Relaxed structures from a DFT study of Cu on Nb's site in LiNbO3 (R3c)

They can include metastable forms and reference structures, such as a clean host or a free molecule. Learned potentials proposed many of the starting structures, and made any amorphous part.

A periodic cell (CuLi38Nb37O114, atomic moments summing to 1.9 μB), relaxed in r2SCAN with forces of up to 0.11 eV/Å left:
190
Lattice="7.7065 10.3818 4.6279 12.8441 -1.4831 -4.6279 -5.1376 11.8649 -4.6279" pbc="T T T"
O 8.427 8.911 -7.727
O 6.06 10.455 -7.693
O 8.523 11.656 -7.679
Li 10.284 8.857 -7.048
Li 7.755 13.367 -7.046
Li 5.163 8.878 -6.926
Cu 7.605 10.222 -6.551
Nb 10.296 14.853 -6.252
Nb 10.251 5.959 -6.248
Nb 2.554 10.389 -6.242
O 12.154 3.029 -5.37
O 9.289 4.592 -5.362
O 6.821 5.749 -5.355
O 4.405 7.439 -5.375
O 9.562 7.557 -5.401
O 6.621 8.94 -5.434
O 1.546 9.022 -5.37
O 11.688 9.121 -5.385
O -0.909 10.207 -5.362
O 1.85 11.92 -5.357
O 12.149 11.954 -5.369
O 4.124 13.44 -5.372
O 6.82 14.478 -5.395
O 11.958 14.665 -5.367
O 9.575 16.382 -5.374
O 11.839 17.914 -5.367
O 11.914 5.797 -5.348
O 4.207 10.23 -5.348
O 9.294 13.497 -5.345
O 8.963 10.637 -5.177
O 7.705 11.327 -4.984
Li 7.695 7.459 -4.691
Li 7.69 16.292 -4.652
Li 10.279 2.971 -4.635
Li 2.579 7.443 -4.606
Li 12.839 7.448 -4.649
Li -0.049 11.872 -4.627
Li 10.338 11.972 -4.576
Li 12.849 16.318 -4.624
Li 15.405 20.756 -4.627
Li 4.957 11.839 -4.492
Nb 12.871 4.467 -3.96
Nb 5.255 8.882 -4.03
Nb 10.26 -0.038 -3.928
Nb 7.703 4.449 -3.92
Nb 0.003 8.903 -3.927
Nb 10.255 8.854 -3.89
Nb -2.659 13.34 -3.893
Nb 2.535 13.357 -3.938
Nb 7.797 13.382 -3.899
Nb 12.865 13.352 -3.916
Nb 10.287 17.779 -3.911
Nb 15.398 17.782 -3.932
O 6.059 13.081 -3.157
O 8.566 -0.178 -3.063
O 8.716 3.067 -3.062
O 13.85 3.104 -3.066
O 6.038 4.26 -3.051
O 0.98 7.537 -3.065
O -1.689 8.713 -3.064
O 3.475 8.674 -3.082
O 13.699 8.716 -3.068
O 10.913 10.443 -3.071
O 16.088 10.434 -3.068
O 3.539 11.997 -3.053
O 13.84 11.978 -3.054
O 16.314 13.162 -3.065
O 3.251 14.881 -3.064
O 13.55 14.889 -3.051
O 0.99 16.426 -3.051
O 6.157 16.408 -3.081
O 11.265 16.405 -3.055
O 16.398 16.41 -3.058
O 3.47 17.6 -3.066
O 13.718 17.598 -3.069
O 5.82 1.532 -3.039
O 10.98 1.488 -3.043
O 3.564 3.074 -3.035
O 11.199 4.236 -3.044
O 3.268 5.968 -3.027
O 8.414 5.97 -3.038
O 13.511 6.013 -3.047
O 6.146 7.505 -3.046
O 11.217 7.534 -3.026
O 8.563 8.726 -3.05
O 0.652 10.443 -3.024
O 5.783 10.424 -3.048
O -1.622 11.984 -3.048
O 0.857 13.176 -3.046
O 11.198 13.17 -3.035
O -1.925 14.878 -3.034
O 8.437 14.898 -3.033
O 8.601 17.618 -3.042
O 10.956 19.322 -3.038
O 8.742 12.076 -2.899
Li 2.583 10.357 -2.353
Li 7.7 10.413 -2.415
Li 7.692 1.48 -2.321
Li 0.013 5.945 -2.303
Li 5.147 5.924 -2.312
Li 10.282 5.881 -2.289
Li 15.407 5.933 -2.313
Li 12.835 10.381 -2.319
Li -0.023 14.846 -2.313
Li 5.155 14.803 -2.349
Li 10.311 14.82 -2.267
Li 15.422 14.819 -2.305
Li 7.703 19.288 -2.314
Nb 2.625 7.472 -1.661
Nb 5.108 2.946 -1.598
Nb 10.271 2.92 -1.644
Nb -0.028 2.961 -1.619
Nb 7.697 7.407 -1.615
Nb 12.873 7.414 -1.59
Nb 17.975 7.408 -1.621
Nb 5.145 11.849 -1.617
Nb 15.418 11.849 -1.61
Nb -0.027 11.903 -1.626
Nb 10.294 11.851 -1.567
Nb 2.574 16.304 -1.617
Nb 7.707 16.341 -1.594
Nb 12.847 16.303 -1.603
Nb 5.124 20.758 -1.612
O 1.56 6.107 -0.755
O 17.277 8.95 -0.753
O 1.885 8.987 -0.756
O 19.538 10.49 -0.751
O 4.478 13.42 -0.781
O 6.726 14.947 -0.752
O 1.878 17.844 -0.765
O 4.135 19.384 -0.756
O 1.869 0.055 -0.741
O 4.124 1.608 -0.72
O 1.645 2.779 -0.722
O 6.812 2.786 -0.741
O 4.449 4.509 -0.731
O 9.636 4.46 -0.735
O 6.719 6.036 -0.728
O 11.862 6.045 -0.747
O 4.257 7.242 -0.723
O 9.383 7.208 -0.74
O 14.529 7.253 -0.721
O 7.025 8.942 -0.727
O 12.149 8.954 -0.747
O 4.133 10.517 -0.731
O 9.317 10.482 -0.695
O 14.434 10.485 -0.738
O 1.618 11.688 -0.722
O 6.82 11.677 -0.746
O 12.008 11.685 -0.744
O 17.091 11.689 -0.744
O 9.619 13.399 -0.698
O 14.744 13.4 -0.742
O 1.589 14.94 -0.74
O 11.854 14.935 -0.737
O 4.254 16.144 -0.741
O 9.378 16.141 -0.716
O 6.992 17.862 -0.737
O 1.657 20.576 -0.744
Li 7.721 4.438 -0.007
Li 2.548 4.47 -0.024
Li 5.138 8.904 -0.001
Li 10.276 8.871 0.016
Li 15.412 8.9 0.02
Li 2.584 13.338 -0.003
Li 7.715 13.343 0.002
Li 12.862 13.347 0.009
Li 5.124 17.805 0.012
Nb 5.145 5.925 0.696
Nb 10.286 5.923 0.697
Nb 2.548 10.372 0.697
Nb 7.704 10.369 0.7
Nb 12.842 10.379 0.703
Nb 5.14 14.843 0.693
Nb 10.274 14.828 0.721
O 3.463 5.759 1.582
O 5.816 7.467 1.581
O 10.961 7.463 1.572
O 3.538 9.015 1.571
O 8.69 9.006 1.578
O 13.828 9.005 1.563
O 6.02 10.194 1.57
O 11.166 10.197 1.577
O 8.38 11.913 1.58
O 6.128 13.464 1.56
O 8.597 14.649 1.586
O 5.817 16.374 1.594
Li 7.708 7.397 2.309
Li 5.13 11.859 2.307
Li 10.266 11.853 2.337

A periodic cell (CuLi16Nb15O48, charge +2, atomic moments summing to 3.6 μB), relaxed in r2SCAN with forces of up to 0.30 eV/Å left:
80
Lattice="-5.1376 -8.8986 0 -10.2753 0 0 -5.1376 -2.9662 -9.2559" pbc="T T T"
Li -12.802 -7.391 -9.239
Li -7.742 -7.446 -9.246
Li -10.288 -2.98 -9.239
Nb -15.396 -5.949 -8.56
Nb -10.259 -5.929 -8.57
Nb -18.046 -10.4 -8.544
Nb -12.844 -10.395 -8.523
O -14.592 -4.424 -7.756
O -14.543 -10.557 -7.655
O -9.467 -10.607 -7.737
O -17.342 -8.844 -7.657
O -14.398 -7.314 -7.666
O -9.242 -7.271 -7.672
O -11.927 -6.198 -7.681
O -9.665 -4.384 -7.656
O -6.8 -2.96 -7.736
O -12.117 -8.921 -7.579
O -6.752 -6.054 -7.594
O -11.911 -2.839 -7.64
Li -10.217 -8.859 -7.059
Li -12.761 -4.547 -7.047
Li -7.822 -4.453 -6.966
Li -15.423 -8.894 -6.939
Cu -5.235 -3.153 -6.757
Nb -12.851 -7.43 -6.235
Nb -7.678 -7.419 -6.247
Nb -10.312 -2.91 -6.246
O -6.045 -4.401 -5.477
O -13.838 -8.786 -5.351
O -13.487 -5.828 -5.375
O -8.372 -5.84 -5.374
O -11.421 -4.248 -5.365
O -8.649 -3.166 -5.358
O -16.126 -10.296 -5.345
O -8.721 -8.743 -5.321
O -11.165 -7.682 -5.33
O -16.299 -7.591 -5.346
O -4.097 -2.587 -5.218
O -5.239 -1.919 -5.17
Li -10.271 -5.899 -4.707
Li -15.353 -5.936 -4.63
Li -7.636 -10.248 -4.466
Li -7.883 -1.519 -4.516
Nb -15.403 -8.866 -3.909
Nb -7.797 -4.475 -3.914
Nb -10.188 -8.766 -3.831
Nb -12.774 -4.572 -3.841
O -11.909 -9.138 -3.126
O -6.731 -5.794 -3.062
O -4.266 -4.612 -3.129
O -12.227 -2.912 -3.089
O -7.006 -2.918 -3.148
O -9.274 -1.362 -3.06
O -6.792 -9.077 -3.019
O -14.706 -7.338 -3.044
O -9.521 -7.28 -2.961
O -11.836 -5.891 -2.975
O -9.442 -4.619 -3.02
O -4.12 -1.276 -2.954
Li -12.85 -7.487 -2.267
Li -7.636 -7.414 -2.258
Li -5.124 -2.957 -2.349
Li -10.312 -2.915 -2.332
Nb -5.149 -5.916 -1.629
Nb -7.686 -1.512 -1.637
Nb -2.569 -1.477 -1.567
Nb -10.258 -5.93 -1.487
O -13.478 -8.841 -0.787
O -5.812 -4.377 -0.755
O -8.671 -2.872 -0.757
O -8.391 -8.829 -0.712
O -11.253 -7.304 -0.688
O -6.154 -7.265 -0.746
O -13.753 -6.115 -0.729
O -10.997 -4.383 -0.696
O -3.539 -2.863 -0.709
O -11.139 -1.686 -0.75
O -6.021 -1.678 -0.746
O -8.582 -6.073 -0.647
Li -15.394 -8.896 -0.153

A periodic cell (CuLi38Nb37O114, charge -4), relaxed in r2SCAN with forces of up to 0.11 eV/Å left:
190
Lattice="7.7065 10.3818 4.6279 12.8441 -1.4831 -4.6279 -5.1376 11.8649 -4.6279" pbc="T T T"
Li 7.705 10.384 -9.003
O 8.415 8.912 -7.71
O 6.077 10.508 -7.709
O 8.625 11.733 -7.709
Li 5.282 8.942 -6.905
Li 10.169 9.006 -6.904
Li 7.667 13.208 -6.905
Nb 10.265 5.941 -6.242
Nb 2.578 10.39 -6.242
Cu 7.707 10.389 -6.219
Nb 10.274 14.823 -6.243
O 12.16 3.014 -5.368
O 9.271 4.565 -5.368
O 11.941 5.744 -5.366
O 6.787 5.755 -5.375
O 1.569 9.038 -5.366
O -0.905 10.213 -5.369
O 1.883 11.94 -5.369
O 12.174 11.904 -5.375
O 4.156 13.496 -5.375
O 11.964 14.651 -5.369
O 9.608 16.373 -5.366
O 11.863 17.928 -5.368
O 4.393 7.444 -5.337
O 9.592 7.439 -5.325
O 6.615 8.935 -5.313
O 11.91 8.986 -5.336
O 4.211 10.227 -5.325
O 9.508 10.167 -5.312
O 6.992 12.058 -5.312
O 9.314 13.491 -5.325
O 6.815 14.728 -5.336
Li 7.697 7.439 -4.666
Li 5.157 11.866 -4.667
Li 10.261 11.851 -4.667
Li 10.284 2.971 -4.603
Li 12.804 7.403 -4.588
Li 2.574 7.461 -4.589
Li -0.005 11.857 -4.604
Li 7.739 16.292 -4.588
Li 12.836 16.325 -4.604
Nb 12.904 4.454 -3.954
Nb -0.031 8.848 -3.954
Nb 5.283 8.907 -4.005
Nb 10.198 9.026 -4.005
Nb 7.636 13.224 -4.004
Nb 10.242 17.853 -3.954
Nb 10.285 -0.018 -3.897
Nb 7.697 4.463 -3.937
Nb 12.838 13.338 -3.938
Nb -2.594 13.352 -3.897
Nb 2.58 13.353 -3.938
Nb 15.426 17.82 -3.897
O 3.565 3.074 -3.053
O 8.687 3.104 -3.06
O 13.848 3.071 -3.051
O 6.018 4.28 -3.06
O 11.188 4.276 -3.071
O 8.387 5.992 -3.051
O -1.701 8.723 -3.051
O 0.673 10.424 -3.072
O 16.107 10.455 -3.053
O 3.561 11.993 -3.051
O 13.836 11.976 -3.061
O 0.909 13.177 -3.06
O 11.169 13.172 -3.051
O 3.262 14.899 -3.061
O 13.521 14.875 -3.059
O 11.256 16.456 -3.071
O 3.444 17.626 -3.053
O 10.97 19.362 -3.052
O 8.573 -0.16 -3.048
O 5.841 1.548 -3.048
O 10.963 1.565 -3.037
O 3.257 5.947 -3.013
O 13.556 5.981 -3.047
O 0.966 7.521 -3.047
O 6.107 7.508 -2.981
O 11.329 7.538 -3.048
O 3.428 8.672 -3.049
O 8.573 8.717 -3.025
O 13.774 8.752 -3.012
O 10.997 10.439 -2.981
O 5.826 10.469 -3.025
O -1.562 11.974 -3.037
O 8.717 11.972 -3.026
O 6.014 13.21 -2.98
O 16.291 13.189 -3.047
O -1.861 14.906 -3.048
O 8.361 14.947 -3.05
O 0.985 16.418 -3.049
O 16.405 16.408 -3.048
O 6.086 16.457 -3.013
O 13.716 17.616 -3.038
O 8.594 17.655 -3.046
Li 10.286 5.961 -2.362
Li 2.584 10.363 -2.361
Li 10.248 14.832 -2.361
Li 7.724 1.499 -2.31
Li 0.024 5.927 -2.29
Li 5.137 5.927 -2.288
Li 15.407 5.961 -2.29
Li 7.705 10.385 -2.324
Li 12.85 10.389 -2.288
Li 0.001 14.813 -2.31
Li 5.129 14.838 -2.288
Li 15.392 14.844 -2.309
Li 7.685 19.267 -2.29
Nb 12.75 7.427 -1.661
Nb 2.621 7.495 -1.661
Nb 7.745 16.233 -1.661
Nb 0.009 2.959 -1.602
Nb 5.139 2.963 -1.609
Nb 10.317 2.99 -1.632
Nb 7.697 7.431 -1.619
Nb 17.985 7.431 -1.602
Nb -0.005 11.821 -1.633
Nb 5.152 11.869 -1.619
Nb 10.268 11.854 -1.619
Nb 15.415 11.873 -1.609
Nb 2.561 16.318 -1.609
Nb 12.805 16.345 -1.632
Nb 5.123 20.763 -1.602
O 4.167 1.598 -0.751
O 1.698 2.801 -0.752
O 9.584 4.532 -0.754
O 1.563 6.072 -0.758
O 14.513 7.222 -0.758
O 17.278 8.975 -0.752
O 1.696 11.684 -0.754
O 17.084 11.713 -0.752
O 11.835 14.94 -0.754
O 1.865 17.842 -0.752
O 7.041 17.862 -0.758
O 4.14 19.376 -0.755
O 1.888 0.059 -0.726
O 6.825 2.809 -0.742
O 4.456 4.514 -0.735
O 6.728 6.046 -0.718
O 11.858 6.04 -0.711
O 4.249 7.24 -0.712
O 9.379 7.254 -0.737
O 1.866 8.962 -0.711
O 7.015 8.962 -0.713
O 12.158 8.964 -0.712
O 4.158 10.502 -0.736
O 9.284 10.498 -0.713
O 14.415 10.506 -0.735
O 19.556 10.51 -0.725
O 6.819 11.695 -0.713
O 11.952 11.709 -0.717
O 4.436 13.401 -0.716
O 9.581 13.4 -0.737
O 14.707 13.41 -0.741
O 1.585 14.936 -0.742
O 6.71 14.951 -0.712
O 4.246 16.134 -0.736
O 9.392 16.156 -0.711
O 1.672 20.587 -0.725
Li 2.579 4.475 -0.016
Li 7.717 4.454 0.001
Li 5.131 8.906 0.014
Li 10.273 8.895 0.015
Li 15.387 8.9 -0.016
Li 2.563 13.34 0.002
Li 7.712 13.354 0.014
Li 12.836 13.361 0.001
Li 5.15 17.779 -0.016
Nb 5.145 5.938 0.709
Nb 10.265 5.932 0.695
Nb 2.57 10.394 0.695
Nb 7.705 10.385 0.71
Nb 12.837 10.391 0.709
Nb 5.133 14.825 0.709
Nb 10.281 14.828 0.695
O 3.469 5.776 1.584
O 5.837 7.48 1.583
O 10.943 7.489 1.567
O 3.579 9.029 1.568
O 8.686 9.017 1.589
O 13.815 9.02 1.583
O 6.031 10.221 1.59
O 11.156 10.219 1.584
O 8.4 11.918 1.59
O 6.124 13.456 1.584
O 8.594 14.638 1.568
O 5.832 16.358 1.583
Li 7.704 7.406 2.349
Li 5.127 11.876 2.35
Li 10.287 11.872 2.35

A periodic cell (CuLi38Nb37O114, charge -2, atomic moments summing to 1.9 μB), relaxed in r2SCAN with forces of up to 0.11 eV/Å left:
190
Lattice="7.7065 10.3818 4.6279 12.8441 -1.4831 -4.6279 -5.1376 11.8649 -4.6279" pbc="T T T"
Li 7.711 10.386 -9.098
O 8.367 8.949 -7.623
O 6.14 10.529 -7.623
O 8.62 11.667 -7.625
Li 5.24 8.925 -6.892
Li 10.207 8.972 -6.89
Li 7.683 13.247 -6.893
Cu 7.709 10.382 -6.31
Nb 10.277 5.932 -6.239
Nb 2.572 10.382 -6.24
Nb 10.278 14.831 -6.239
O 12.166 3.021 -5.373
O 9.283 4.555 -5.374
O 6.809 5.754 -5.377
O 11.958 5.752 -5.375
O 4.452 7.46 -5.366
O 1.574 9.017 -5.375
O 11.867 9.022 -5.368
O -0.894 10.203 -5.373
O 1.876 11.932 -5.374
O 12.167 11.917 -5.377
O 4.15 13.477 -5.376
O 6.806 14.666 -5.365
O 11.967 14.66 -5.374
O 9.594 16.377 -5.375
O 11.855 17.922 -5.373
O 9.594 7.436 -5.331
O 6.674 9.039 -5.342
O 4.215 10.223 -5.332
O 9.389 10.159 -5.341
O 7.063 11.951 -5.342
O 9.316 13.488 -5.332
Li 7.699 7.463 -4.685
Li 10.243 11.833 -4.686
Li 5.187 11.852 -4.686
Li 10.281 2.961 -4.619
Li 2.595 7.436 -4.613
Li 12.818 7.427 -4.613
Li -0.003 11.865 -4.62
Li 7.714 16.285 -4.612
Li 12.849 16.32 -4.619
Nb 5.262 8.916 -3.985
Nb 10.201 8.995 -3.985
Nb 7.663 13.234 -3.985
Nb 10.295 -0.025 -3.887
Nb 7.706 4.46 -3.934
Nb 12.882 4.455 -3.947
Nb -0.011 8.864 -3.947
Nb -2.596 13.344 -3.888
Nb 2.581 13.343 -3.933
Nb 12.837 13.341 -3.934
Nb 10.254 17.826 -3.947
Nb 15.427 17.825 -3.887
O 8.586 -0.173 -3.05
O 10.958 1.554 -3.053
O 3.566 3.079 -3.052
O 8.696 3.093 -3.063
O 13.848 3.081 -3.056
O 6.033 4.274 -3.058
O 11.189 4.275 -3.065
O 13.539 5.994 -3.059
O 0.994 7.526 -3.06
O 11.298 7.574 -3.062
O -1.685 8.716 -3.056
O 3.482 8.679 -3.061
O 0.679 10.421 -3.065
O 16.105 10.445 -3.051
O -1.561 11.982 -3.054
O 13.836 11.985 -3.059
O 0.901 13.171 -3.064
O 3.256 14.886 -3.058
O 8.347 14.894 -3.061
O 13.527 14.881 -3.063
O 16.411 16.42 -3.05
O 11.257 16.45 -3.065
O 3.455 17.621 -3.052
O 8.593 17.625 -3.06
O 13.729 17.61 -3.054
O 10.963 19.349 -3.056
O 5.83 1.541 -3.049
O 3.264 5.962 -3.039
O 8.4 5.984 -3.041
O 6.144 7.512 -3.032
O 8.592 8.722 -3.015
O 13.758 8.743 -3.039
O 5.828 10.447 -3.015
O 10.977 10.462 -3.032
O 3.553 11.982 -3.039
O 8.706 11.978 -3.016
O 6.004 13.171 -3.034
O 11.171 13.18 -3.04
O 16.303 13.176 -3.049
O -1.872 14.899 -3.05
O 0.992 16.428 -3.049
O 6.104 16.441 -3.039
Li 7.714 1.49 -2.314
Li 0.021 5.933 -2.304
Li 5.148 5.929 -2.306
Li 15.405 5.949 -2.304
Li 10.295 5.965 -2.349
Li 2.59 10.35 -2.349
Li 7.709 10.383 -2.304
Li 12.846 10.39 -2.306
Li 0.006 14.823 -2.314
Li 5.133 14.826 -2.306
Li 10.241 14.83 -2.349
Li 15.406 14.832 -2.314
Li 7.7 19.264 -2.304
Nb 12.782 7.427 -1.651
Nb 2.613 7.465 -1.651
Nb 0.002 2.957 -1.605
Nb 5.138 2.959 -1.608
Nb 10.288 2.984 -1.625
Nb 7.703 7.409 -1.608
Nb 17.993 7.419 -1.605
Nb 0.014 11.847 -1.626
Nb 5.137 11.873 -1.608
Nb 10.286 11.863 -1.607
Nb 15.423 11.866 -1.608
Nb 2.566 16.319 -1.608
Nb 7.73 16.252 -1.65
Nb 12.826 16.314 -1.626
Nb 5.133 20.768 -1.605
O 1.587 6.079 -0.751
O 14.497 7.232 -0.752
O 7.043 17.835 -0.751
O 1.884 0.057 -0.719
O 4.155 1.605 -0.741
O 1.679 2.783 -0.725
O 6.82 2.797 -0.742
O 4.461 4.51 -0.735
O 9.585 4.516 -0.743
O 6.724 6.041 -0.723
O 11.845 6.049 -0.737
O 4.261 7.24 -0.726
O 9.385 7.245 -0.734
O 1.888 8.967 -0.737
O 7.024 8.952 -0.717
O 12.154 8.968 -0.726
O 17.306 8.959 -0.724
O 4.153 10.499 -0.734
O 9.289 10.504 -0.718
O 14.418 10.505 -0.735
O 19.564 10.5 -0.717
O 1.69 11.691 -0.742
O 6.813 11.69 -0.718
O 11.961 11.7 -0.724
O 17.087 11.693 -0.741
O 4.442 13.405 -0.723
O 9.588 13.403 -0.734
O 14.723 13.405 -0.742
O 1.584 14.944 -0.742
O 6.711 14.938 -0.726
O 11.851 14.94 -0.743
O 4.247 16.131 -0.735
O 9.394 16.131 -0.737
O 1.885 17.848 -0.741
O 4.142 19.404 -0.724
O 1.679 20.588 -0.718
Li 7.71 4.443 0.01
Li 2.58 4.463 -0.009
Li 5.141 8.902 0.01
Li 10.274 8.899 0.009
Li 15.4 8.901 -0.009
Li 7.71 13.346 0.01
Li 2.565 13.351 0.01
Li 12.851 13.353 0.009
Li 5.145 17.783 -0.008
Nb 5.141 5.934 0.705
Nb 10.271 5.932 0.697
Nb 2.574 10.386 0.697
Nb 7.708 10.381 0.71
Nb 12.843 10.381 0.705
Nb 5.14 14.828 0.705
Nb 10.279 14.826 0.697
O 3.469 5.772 1.573
O 5.833 7.473 1.588
O 10.951 7.477 1.577
O 3.572 9.025 1.577
O 8.693 9.014 1.587
O 13.821 9.015 1.573
O 6.031 10.213 1.587
O 11.165 10.212 1.588
O 8.401 11.918 1.588
O 6.127 13.46 1.588
O 8.602 14.643 1.577
O 5.836 16.358 1.574
Li 7.71 7.405 2.342
Li 5.132 11.869 2.342
Li 10.285 11.87 2.342

A periodic cell (CuLi38Nb37O114, charge +2, atomic moments summing to 3.6 μB), relaxed in r2SCAN with forces of up to 0.17 eV/Å left:
190
Lattice="7.7065 10.3818 4.6279 12.8441 -1.4831 -4.6279 -5.1376 11.8649 -4.6279" pbc="T T T"
O 8.5 8.907 -7.788
O 6.016 10.4 -7.767
O 8.498 11.63 -7.716
Li 10.32 8.822 -7.052
Li 7.743 13.37 -7.073
Li 5.035 8.897 -6.993
Cu 7.579 10.172 -6.762
Nb 10.267 5.945 -6.242
Nb 2.551 10.391 -6.244
Nb 10.271 14.836 -6.242
O 6.795 8.92 -5.484
O 12.145 3.027 -5.355
O 4.498 7.512 -5.386
O 9.595 7.563 -5.398
O 11.704 9.104 -5.361
O -0.9 10.21 -5.352
O 4.256 10.204 -5.392
O 6.819 14.5 -5.366
O 11.935 14.649 -5.359
O 9.573 16.364 -5.351
O 11.843 17.907 -5.359
O 9.291 4.594 -5.35
O 6.835 5.75 -5.346
O 11.934 5.774 -5.342
O 1.573 9.022 -5.35
O 1.862 11.915 -5.344
O 12.136 11.95 -5.338
O 4.122 13.433 -5.349
O 9.25 13.464 -5.339
O 8.749 10.74 -5.218
O 7.606 11.394 -5.156
Li 10.27 2.975 -4.63
Li 2.568 7.413 -4.626
Li 7.761 7.385 -4.61
Li 12.871 7.419 -4.646
Li -0.035 11.868 -4.622
Li 7.686 16.326 -4.638
Li 12.822 16.308 -4.641
Li 4.942 11.836 -4.497
Li 10.352 12.009 -4.471
Nb 10.239 -0.014 -3.952
Nb 15.406 17.752 -3.964
Nb 7.703 4.433 -3.908
Nb 12.826 4.449 -3.916
Nb 10.326 8.778 -3.863
Nb 0.014 8.915 -3.914
Nb 5.085 8.888 -3.932
Nb -2.642 13.323 -3.915
Nb 2.528 13.355 -3.92
Nb 12.868 13.364 -3.912
Nb 7.791 13.464 -3.85
Nb 10.28 17.776 -3.906
O 8.567 -0.174 -3.06
O 8.4 5.984 -3.051
O 6.129 7.553 -3.074
O -1.67 8.7 -3.052
O 8.571 8.739 -3.125
O 13.7 8.697 -3.069
O 5.844 10.448 -3.139
O 10.892 10.434 -3.1
O 16.083 10.433 -3.061
O 3.542 11.988 -3.055
O 6.058 13.118 -3.132
O 16.311 13.158 -3.062
O 0.99 16.434 -3.056
O 6.157 16.417 -3.06
O 16.408 16.416 -3.053
O 3.464 17.605 -3.058
O 5.805 1.537 -3.039
O 10.977 1.467 -3.014
O 3.558 3.091 -3.03
O 8.717 3.061 -3.043
O 13.83 3.091 -3.045
O 11.169 4.231 -3.02
O 6.039 4.262 -3.037
O 3.26 6.013 -3.046
O 13.519 5.986 -3.033
O 0.995 7.543 -3.041
O 11.241 7.457 -2.995
O 3.453 8.745 -3.042
O 0.65 10.457 -3.013
O -1.639 11.981 -3.02
O 13.837 11.99 -3.045
O 8.72 12.06 -2.966
O 0.847 13.177 -3.031
O 11.195 13.182 -3.028
O -1.95 14.861 -3.027
O 3.244 14.879 -3.046
O 8.465 14.942 -2.997
O 13.551 14.922 -3.049
O 11.294 16.434 -3.034
O 8.601 17.624 -3.026
O 13.766 17.67 -3.014
O 10.931 19.334 -3.046
Li 7.682 1.479 -2.31
Li -0.011 5.939 -2.299
Li 5.139 5.931 -2.313
Li 10.258 5.857 -2.252
Li 15.417 5.917 -2.31
Li 2.544 10.401 -2.288
Li 7.713 10.391 -2.319
Li 12.83 10.375 -2.324
Li 5.148 14.819 -2.33
Li 15.437 14.816 -2.3
Li -0.035 14.853 -2.315
Li 7.706 19.294 -2.309
Li 10.336 14.848 -2.243
Nb 5.107 2.95 -1.592
Nb 10.257 2.911 -1.611
Nb -0.028 2.966 -1.615
Nb 2.558 7.395 -1.595
Nb 7.698 7.412 -1.623
Nb 12.893 7.401 -1.571
Nb 17.968 7.404 -1.618
Nb -0.029 11.912 -1.607
Nb 5.146 11.858 -1.625
Nb 10.277 11.86 -1.578
Nb 15.41 11.851 -1.612
Nb 2.575 16.303 -1.622
Nb 12.88 16.301 -1.603
Nb 7.699 16.365 -1.566
Nb 5.139 20.752 -1.619
O 1.878 0.061 -0.767
O 7.028 8.962 -0.76
O 17.269 8.952 -0.767
O 19.529 10.495 -0.762
O 6.82 11.678 -0.76
O 11.979 11.675 -0.75
O 4.481 13.408 -0.772
O 4.146 19.378 -0.764
O 1.666 20.567 -0.764
O 4.118 1.604 -0.705
O 1.639 2.778 -0.717
O 6.806 2.777 -0.728
O 4.442 4.505 -0.728
O 9.626 4.462 -0.722
O 1.564 6.048 -0.722
O 11.863 6.044 -0.724
O 6.706 6.061 -0.747
O 4.239 7.238 -0.734
O 9.376 7.217 -0.746
O 14.552 7.241 -0.718
O 12.158 8.945 -0.749
O 1.884 8.965 -0.747
O 4.138 10.514 -0.747
O 9.297 10.487 -0.726
O 14.428 10.491 -0.736
O 1.623 11.681 -0.72
O 17.092 11.692 -0.735
O 9.619 13.412 -0.7
O 14.745 13.406 -0.734
O 1.575 14.951 -0.735
O 6.723 14.959 -0.741
O 11.864 14.978 -0.716
O 4.245 16.14 -0.736
O 9.381 16.153 -0.706
O 1.867 17.847 -0.744
O 6.995 17.886 -0.72
Li 2.549 4.431 0.013
Li 7.708 4.449 -0.009
Li 5.138 8.899 -0.006
Li 10.274 8.881 0.01
Li 15.414 8.894 0.017
Li 2.581 13.338 -0.001
Li 7.708 13.346 0.007
Li 12.85 13.346 0.014
Li 5.133 17.806 0.017
Nb 5.13 5.925 0.699
Nb 10.286 5.924 0.71
Nb 2.556 10.365 0.706
Nb 7.698 10.374 0.701
Nb 12.84 10.38 0.701
Nb 5.139 14.841 0.699
Nb 10.265 14.84 0.731
O 3.454 5.733 1.594
O 5.805 7.468 1.568
O 10.964 7.468 1.573
O 3.544 9.007 1.569
O 8.693 9.014 1.57
O 13.833 9.014 1.583
O 6.02 10.19 1.564
O 11.164 10.191 1.566
O 8.375 11.922 1.573
O 6.129 13.468 1.559
O 8.594 14.664 1.596
O 5.814 16.376 1.602
Li 7.699 7.414 2.288
Li 5.134 11.855 2.291
Li 10.258 11.85 2.321
Li 7.701 10.372 4.467
